Q: What does WC give for MoRu2 (space group No. 187)?
A: The D(E) averaged from about 0.2 eV below to about 0.2 eV above EF is 0.920 states/eV per atom.

Q: What does BEEF-vdW give for ZrRuAg2 (space group No. 139)?
A: The D(E) averaged from about 0.2 eV below to about 0.2 eV above EF is 0.414 states/eV per atom and the average Fermi velocity is 3.931 10⁵ m/s.

Task: estimate the r2SCAN meta-GGA result for Ag2InSnSb2 (space group No. 160).
Answer: D(E) averaged from about 0.2 eV below to about 0.2 eV above EF 0.384 states/eV per atom, arithmetic mean of the Voigt and Reuss shear moduli 7.65 GPa, Young's modulus (Voigt–Reuss–Hill average) 22.04 GPa, elastic stiffness constant C11 75.22 GPa, elastic stiffness constant C12 61.73 GPa and elastic stiffness constant C13 55.37 GPa

Q: What does r2SCAN meta-GGA give for Sr2NiCuSb2 (space group No. 187) (under biaxial strain of -1.2% in the (0001) plane)?
A: The D(E) averaged from about 0.2 eV below to about 0.2 eV above EF is 0.466 states/eV per atom, the elastic strain energy is 3.546 meV atom⁻¹ and the average of the two in-plane principal stresses (tension taken as positive) is -1.982 GPa.

Task: estimate the r2SCAN meta-GGA result for CaAgGa3 (space group No. 119) (using the CaMgGa3 cell parameters).
Answer: D(E) averaged from about 0.2 eV below to about 0.2 eV above EF 0.336 states/eV per atom, Drude ħω_p (rms average over x, y and z) 5.470 eV, in-plane Drude plasma frequency 5.582 eV, ħω_p,c 5.240 eV, orientation-averaged ρλ product 14.33 10⁻¹⁶ Ω m² and in-plane ρλ product 13.71 10⁻¹⁶ Ω m²

Q: What does DFT-LDA give for Ti2Co2Cu (space group No. 71)?
A: The D(E) averaged from about 0.2 eV below to about 0.2 eV above EF is 1.066 states/eV per atom.

Q: What does LAK give for Zr2Al (space group P63/mmc) (on the lattice of Ti2Al)?
A: The D(E) averaged from about 0.2 eV below to about 0.2 eV above EF is 0.642 states/eV per atom.

Q: What does WC give for Pt (uniaxially strained by +3% along [111], zero transverse strain)?
A: The D(E) averaged from about 0.2 eV below to about 0.2 eV above EF is 1.877 states/eV per atom, the average Fermi velocity is 4.069 10⁵ m/s, the Drude ħω_p (rms average over x, y and z) is 8.568 eV, the in-plane Drude plasma frequency is 8.782 eV, the ħω_p,c is 8.123 eV and the orientation-averaged ρλ product is 3.606 10⁻¹⁶ Ω m².
In experiments on unstrained Pt (Fm-3m), the plasma energy is 5.15 eV (Drude fit by eye to infrared optical constants). In experiments on unstrained Pt (fcc, Fm-3m), the plasma energy is 5.15 eV (optical).

Q: What does r2SCAN meta-GGA give for TiRuNiAl (space group No. 99) (using the TiRuRhAl cell parameters)?
A: The D(E) averaged from about 0.2 eV below to about 0.2 eV above EF is 0.520 states/eV per atom and the average Fermi velocity is 3.147 10⁵ m/s.

Task: estimate the HSE06+D3(BJ) result for HfSnSe2Te2 (space group No. 6).
Answer: D(E) averaged from about 0.2 eV below to about 0.2 eV above EF 0.163 states/eV per atom

Q: What does HSE03 give for TaTiNb4Si4 (space group P4/m) (+0.5% biaxial strain in the (001) plane)?
A: The D(E) averaged from about 0.2 eV below to about 0.2 eV above EF is 0.439 states/eV per atom, the elastic strain energy is 1.060 meV atom⁻¹ and the average of the two in-plane principal stresses (tension taken as positive) is 2.027 GPa.

Task: estimate the r2SCAN+SOC result for Heusler HfCo2Ga.
Answer: D(E) averaged from about 0.2 eV below to about 0.2 eV above EF 0.332 states/eV per atom, maximum atom-resolved spin moment 0.753 Bohr magnetons and magnitude of the largest atomic orbital magnetic moment 0.020 Bohr magnetons

Q: What does HSE06 hybrid DFT give for BePb2SSe2 (space group No. 164)?
A: The D(E) averaged from about 0.2 eV below to about 0.2 eV above EF is 0.027 states/eV per atom.

Task: estimate the BEEF-vdW result for A15 V3Ni.
Answer: D(E) averaged from about 0.2 eV below to about 0.2 eV above EF 1.534 states/eV per atom

Task: estimate the DFT (PBEsol) result for Zn2GaAl2 (space group P-3m1).
Answer: D(E) averaged from about 0.2 eV below to about 0.2 eV above EF 0.374 states/eV per atom, Drude ħω_p (rms average over x, y and z) 9.352 eV, in-plane Drude plasma frequency 8.689 eV, ħω_p,c 10.55 eV, orientation-averaged ρλ product 7.415 10⁻¹⁶ Ω m² and in-plane ρλ product 8.271 10⁻¹⁶ Ω m²

Q: What does HSE06 hybrid DFT give for BaPdCdGa (space group R3m) (-1% uniaxial strain along [0001])?
A: The D(E) averaged from about 0.2 eV below to about 0.2 eV above EF is 0.487 states/eV per atom, the average Fermi velocity is 6.039 10⁵ m/s, the elastic strain energy is 0.433 meV atom⁻¹ and the uniaxial stress σ (positive in tension) is -0.531 GPa.

Q: What does DFT (PBEsol) give for Pd2NiGe4 (space group R-3m)?
A: The D(E) averaged from about 0.2 eV below to about 0.2 eV above EF is 0.390 states/eV per atom, the arithmetic mean of the Voigt and Reuss shear moduli is 36.40 GPa, the Young's modulus (Voigt–Reuss–Hill average) is 99.83 GPa, the elastic stiffness constant C11 is 162.3 GPa, the elastic stiffness constant C12 is 115.3 GPa and the elastic stiffness constant C13 is 95.96 GPa.

Q: What does r2SCAN+D3(BJ) give for YRh2Sn (space group No. 139) (shear strain of +1.5% between the [110] and [001] directions)?
A: The D(E) averaged from about 0.2 eV below to about 0.2 eV above EF is 0.357 states/eV per atom, the average Fermi velocity is 5.903 10⁵ m/s, the elastic strain energy is 0.896 meV atom⁻¹ and the stress in shear is 1.078 GPa.

Q: What does r2SCAN+rVV10 give for CaZnO2 (space group P4/mmm)?
A: The D(E) averaged from about 0.2 eV below to about 0.2 eV above EF is 0.045 states/eV per atom.

Q: What does DFT (PBEsol) give for HfAgCuIn (space group No. 216)?
A: The D(E) averaged from about 0.2 eV below to about 0.2 eV above EF is 0.341 states/eV per atom, the average Fermi velocity is 7.116 10⁵ m/s, the arithmetic mean of the Voigt and Reuss shear moduli is 37.48 GPa, the Young's modulus (Voigt–Reuss–Hill average) is 102.6 GPa, the elastic stiffness constant C11 is 150.5 GPa and the elastic stiffness constant C12 is 119.8 GPa.

Q: What does DFT (PBEsol) give for Cu4SSeTe2 (space group No. 156)?
A: The D(E) averaged from about 0.2 eV below to about 0.2 eV above EF is 0.696 states/eV per atom.

Q: What does HSE12s give for Pt2Cu3Al3 (space group P-62m)?
A: The D(E) averaged from about 0.2 eV below to about 0.2 eV above EF is 0.223 states/eV per atom.

Task: estimate the HSE06 hybrid DFT result for Nb2V3Fe (space group No. 166) (+3% biaxial (0001) strain at constant perpendicular cell length) (remark: doubtful: the k-mesh, or the interpolation on it, may be too coarse).
Answer: D(E) averaged from about 0.2 eV below to about 0.2 eV above EF 0.462 states/eV per atom

Task: estimate the DFT (PBEsol) result for 1T-PdSe2 (space group No. 164) (at 10 GPa).
Answer: D(E) averaged from about 0.2 eV below to about 0.2 eV above EF 0.419 states/eV per atom and average Fermi velocity 6.255 10⁵ m/s

Task: estimate the DFT-LDA result for YCoAl5 (space group No. 123).
Answer: D(E) averaged from about 0.2 eV below to about 0.2 eV above EF 0.273 states/eV per atom

Task: estimate the LDA (VWN) result for Nb5Cr (space group Cmmm) (-3.6% biaxial strain in the (010) plane) (remark: doubtful: the average over energy may be far from the value at the Fermi level itself, and can even change the other way).
Answer: D(E) averaged from about 0.2 eV below to about 0.2 eV above EF 1.254 states/eV per atom

Q: What does DFT-LDA give for AgIn (space group No. 141)?
A: The D(E) averaged from about 0.2 eV below to about 0.2 eV above EF is 0.333 states/eV per atom and the average Fermi velocity is 11.24 10⁵ m/s.

Task: estimate the HSE06 hybrid DFT result for Ta2Ir (space group No. 139) (using the Zr2Ir cell parameters).
Answer: D(E) averaged from about 0.2 eV below to about 0.2 eV above EF 0.904 states/eV per atom and average Fermi velocity 3.952 10⁵ m/s

Q: What does LDA (VWN) give for Nb3TaMo4 (space group P4/mmm)?
A: The D(E) averaged from about 0.2 eV below to about 0.2 eV above EF is 0.590 states/eV per atom.

Task: estimate the BEEF-vdW result for BaTiMnP2O (space group No. 47) (using the BaTiMnAs2O cell parameters).
Answer: D(E) averaged from about 0.2 eV below to about 0.2 eV above EF 0.470 states/eV per atom, spin polarization P close to the Fermi level 6.17 % and maximum atom-resolved spin moment 3.351 Bohr magnetons

Task: estimate the HISS result for ordered CdSe0.25Te0.75 (space group No. 123).
Answer: D(E) averaged from about 0.2 eV below to about 0.2 eV above EF 0.185 states/eV per atom

Q: What does DFT-LDA give for Sc2Co3Ga (space group No. 166) (at 10 GPa)?
A: The D(E) averaged from about 0.2 eV below to about 0.2 eV above EF is 1.049 states/eV per atom.